Simulation summary

Formula & Symmetry & System & expt. & Method & Result \\
\hline
ordered AlP$_{0.25}$As$_{0.75}$ & P-4m2, no. 115 & (001) plane strained biaxially by +3%, remaining dimensions unchanged & - & HSE & computed minimum vertical band gap 2.052 eV \\
WZ AlAs & - & +2.4% strain along the [0001] axis, no transverse cell relaxation & unstrained AlAs (zinc blende, F-43m): smallest direct gap = 2.9 eV (photoresponse of surface barrier contact) & DFT-LDA & computed minimum vertical band gap 1.481 eV \\
wurtzite BeSe & P63mc & - & BeSe (zincblende, F-43m): smallest direct gap = 5.5 eV (direct gap at zone centre) & HSE & computed minimum vertical band gap 4.993 eV \\
Mg$_3$SnTe$_4$ & I-42m, no. 121 & - & - & B1WC & computed minimum vertical band gap 2.240 eV \\
C$_2$H$_6$Zn & P2$_1$/c, no. 14 & - & - & DSH & computed minimum vertical band gap 7.438 eV \\
NaPtPS$_4$ & I4/mcm, no. 140 & at a pressure of 1 GPa & - & HSE & computed minimum vertical band gap 2.841 eV \\
ordered Sc$_{0.5}$In$_{0.25}$Al$_{0.25}$N & R3m, no. 160 & (0001) plane strained biaxially by +0.75% & - & HSE & computed minimum vertical band gap 2.837 eV \\
Bi$_2$Sb$_4$O$_8$Se & P-1, no. 2 & - & - & HSE & computed minimum vertical band gap 2.768 eV \\
Sr$_2$BiSbO$_6$ & R-3, no. 148 & at a pressure of 8 GPa & - & evGW0@r2SCAN & computed minimum vertical band gap 4.743 eV \\
Cd4S3Te & Cm & - & - & r2SCAN+rVV10 & computed minimum vertical band gap 0.825 eV \\
BaAs & P-6m2, no. 187 & with the lattice vectors of BaSb & - & Hartree-Fock & computed minimum vertical band gap 6.000 eV \\
Y2BiSbTe6 & Pm & - & - & HSE & computed minimum vertical band gap 1.005 eV \\
zinc-blende AlP & F-43m, no. 216 & (110) plane strained biaxially by +1% & unstrained AlP (F-43m): smallest direct gap = 3.62 eV & HSE & computed minimum vertical band gap 4.033 eV \\
Tl$_3$PS$_3$ & R3m, no. 160 & - & - & PBE0 & computed minimum vertical band gap 2.387 eV \\
SrTiF$_6$ & R-3m, no. 166 & (0001) plane strained biaxially by -0.75% & - & HSE & computed minimum vertical band gap 6.687 eV \\
ordered Mg$_{0.5}$Zn$_{0.25}$Cd$_{0.25}$O & I-4, no. 82 & - & - & r2SCAN+D3(BJ) & computed minimum vertical band gap 2.033 eV \\
MgZnCd$_5$Te$_7$ & Cm, no. 8 & at a pressure of 1 GPa & - & HSE12 & computed minimum vertical band gap 2.155 eV \\
rock-salt MgSe & Fm-3m, no. 225 & -3% axial strain in the [111] direction & unstrained MgSe (zinc blende, F-43m): band gap = 4.05 eV (300 K) & HSE & computed minimum vertical band gap 3.453 eV; strain-induced change in total energy 6.657 meV atom⁻¹; axial stress under uniaxial loading (tensile positive) -3.430 GPa \\
ordered ScAl$_{0.75}$Ga$_{0.25}$O$_3$ & P-1, no. 2 & - & - & r²SCAN & computed minimum vertical band gap 5.347 eV \\
zinc-blende CdSe & F-43m, no. 216 & +2% axial strain in the [110] direction & unstrained CdSe (sphalerite, F-43m): band gap = 1.7 eV (300 K, direct) & mBEEF & computed minimum vertical band gap 1.155 eV \\
BAl$_4$As$_4$Sb & Imm2, no. 44 & - & - & DD-r2SCANH & computed minimum vertical band gap 1.171 eV \\
SrHfO$_3$ & R3c, no. 161 & with the lattice vectors of SrTiO$_3$ & SrHfO3 (Pnma): band gap = 6.1 eV (film, spectroscopic ellipsometry) & HSE & computed minimum vertical band gap 6.184 eV \\
ordered Ba$_2$Si$_{0.5}$Ge$_{0.5}$S$_2$Se$_2$ & Pm, no. 6 & -0.75% axial strain in the [010] direction & - & DD-RSH-CAM & computed minimum vertical band gap 3.887 eV \\
CuAgCdGeS$_2$Te$_2$ & C2, no. 5 & with the lattice vectors of CuAgCdSiS$_2$Te$_2$ & - & mBJ & computed minimum vertical band gap 0.624 eV \\